Calculated properties

[rev-vdW-DF2] Sn2PtS3Se3 (P3m1), uniaxial [1-100] strain of +0.5%: cell volume per atom = 22.9 A^3/atom
[SevenNet-l3i5 (machine-learned potential)] IrCoSi (P4/nmm): cell volume per atom = 12.4 A^3/atom
[r2SCAN+rVV10] CaMgAuSi2 (I-4m2): cell volume per atom = 19.1 A^3/atom
[DFT-PBEsol] Ge8Si7C (R3m): cell volume per atom = 20.2 A^3/atom
[rVV10] C8H10ClN3O (P-1), at 0.5 GPa: cell volume per atom = 9.6 A^3/atom [experiment: C8H10ClN3O (P-1) at ambient pressure: volume 10.06 Å³/atom (150 K, diffraction)]
[DFT-r2SCAN] Pt3Pd2Cu (P-3m1), at 6 GPa: cell volume per atom = 14.3 A^3/atom
[DFT-PBEsol] Pb5STe2Se2 (Imm2), uniaxial [010] strain of +1.5%: cell volume per atom = 30.3 A^3/atom
[rev-vdW-DF2] Hf3TiS6Se2 (C2/m): cell volume per atom = 21.9 A^3/atom
[vdW-DF2] SiHBr3 (P63), at 2 GPa: cell volume per atom = 26.9 A^3/atom
[DFT-PBEsol] In3GaAl6As6Sb4 (C2), -1% uniaxial strain along [100]: cell volume per atom = 26.8 A^3/atom
[DFT-r2SCAN] RbAlSe2O8 (P-3m1), at 8 GPa: cell volume per atom = 13.4 A^3/atom
[DFT-PBEsol] Cd2SeTe (P3m1), +3% biaxial strain in the (11-20) plane: cell volume per atom = 31.8 A^3/atom